With PET-OMat-S (machine-learned potential), we obtain for BaCo2AsPO8 in R3 (-1% equibiaxial strain in (0001)) a volume of 13.1 Å³/atom.

Calculations on ordered SnSe0.75S0.25 in Pm-3m with DFT (LDA) yield a volume of 25.0 Å³/atom.

With PET-OMAD-S (machine-learned potential), we obtain for tantalum phosphide (TaP) in I4_1md (under uniaxial strain of -1.6% in the [100] direction) a volume of 15.4 Å³/atom.

With PBE+D3(BJ), we obtain for gallium aluminum nitride (Ga2AlN3) in P3m1 a volume of 11.3 Å³/atom.

With DFT (PBEsol), we obtain for ordered In0.5Al0.5Sb in P3m1 (under uniaxial strain of +0.75% in the [11-20] direction) a volume of 32.0 Å³/atom.

With MACE-MPA-0 (machine-learned potential), we obtain for ordered Ta0.5Nb0.5Ir in P4/mmm (-0.8% equibiaxial strain in (001)) a volume of 16.0 Å³/atom.

Calculations on SnSi7 in Amm2 with LAK yield a volume of 22.2 Å³/atom.

With DFT (r2SCAN), we obtain for molybdenum palladium silicide (MoPdSi) in F-43m a volume of 17.2 Å³/atom.

Calculations on Ga in Cmce (-1.6% uniaxial strain along [010]) with MACE-MPA-0 (machine-learned potential) yield a volume of 20.2 Å³/atom. In the lab, unstrained Ga (Cmce) shows a volume of 19.59 Å³/atom (diffraction).

Calculations on ordered W0.8Mo0.2 in I4/m with PET-OMAD-S (machine-learned potential) yield a volume of 15.6 Å³/atom.

With CHGNet 0.3.0 (machine-learned potential), we obtain for potassium tungsten copper fluoride (K2WCuF6) in Fm-3m a volume of 16.3 Å³/atom.

Calculations on HfNi6Ge3Si3 in P-6m2 with PET-MAD-S 1.6 (machine-learned potential) yield a volume of 12.6 Å³/atom.

Calculations on YIn2GaO6 in R3 (+2% uniaxial strain along [1-100]) with PET-OMat-S+D3(BJ) (machine-learned potential) yield a volume of 12.5 Å³/atom.

With PET-OMat-S+D3(BJ) (machine-learned potential), we obtain for HfZr2S6 in P-3m1 (-4.5% biaxial strain in the (0001) plane) a volume of 19.3 Å³/atom.

With DFT (PBEsol), we obtain for ordered NdAl0.5Ga0.5O3 in R-3 (-1.5% equibiaxial strain in (0001)) a volume of 10.7 Å³/atom.

Calculations on ordered Hf0.5Zr0.5O2 in Pmmn (+1% equibiaxial strain in (001)) with PET-OMAD-S+D3(BJ) (machine-learned potential) yield a volume of 10.9 Å³/atom.

Calculations on hafnium zirconium nitride (HfZrN) in Cmmm (at a pressure of 16 GPa) with DFT (PBEsol) yield a volume of 14.4 Å³/atom.

Calculations on strontium zirconium niobium oxide (Sr2ZrNbO6) in P4/mmm (at a pressure of 8 GPa) with PET-OMat-S (machine-learned potential) yield a volume of 13.5 Å³/atom.

With DFT (PBE), we obtain for NaCl-type LiH a volume of 8.0 Å³/atom. When LiH (Fm-3m) is measured, the volume is 8.45 Å³/atom (diffraction).

Calculations on Mg3N2O8 in P2_1/c (under uniaxial strain of -2% in the [001] direction) with PET-OMAD-S (machine-learned potential) yield a volume of 10.4 Å³/atom.

With DFT (PBE), we obtain for titanium germanide (TiGe) in P6_3/mmc (remark: doubtful) a volume of 21.7 Å³/atom.

Calculations on InAlNSb in R3m with SevenNet-l3i5 (machine-learned potential) yield a volume of 22.3 Å³/atom.

Calculations on MgZnSe2 in R3m with DFT (PBEsol) yield a volume of 24.3 Å³/atom.

With RPBE, we obtain for Al2GaNP2 in P3m1 (at 3 GPa) a volume of 17.5 Å³/atom.

Calculations on TaHf2NbGe4 in Pmmm with DFT (PBEsol) yield a volume of 17.3 Å³/atom.

Calculations on Er2PrMn12 in Immm with DFT (PBE) yield a volume of 14.8 Å³/atom.

With DFT (PBE), we obtain for intermetallic Pd3Cu3Sn2 in R-3m a volume of 15.5 Å³/atom.

With PBE+D3(BJ), we obtain for GaBP2 in P3m1 (+1.6% equibiaxial strain in (0001)) a volume of 16.2 Å³/atom.

With DFT (PBE), we obtain for silver aluminum sulfide (AgAl5S8) in F-43m (at a pressure of 3 GPa) a volume of 18.3 Å³/atom.

Calculations on YBiO4 in I41/amd with DFT (PBE) yield a volume of 16.0 Å³/atom.

Calculations on strontium cadmium phosphide (SrCd2P2) in P-3m1 with DFT (PBEsol) yield a volume of 23.2 Å³/atom.

With DFT (PBE), we obtain for gallium aluminum arsenide (Ga2AlAs3) in P3m1 a volume of 23.8 Å³/atom.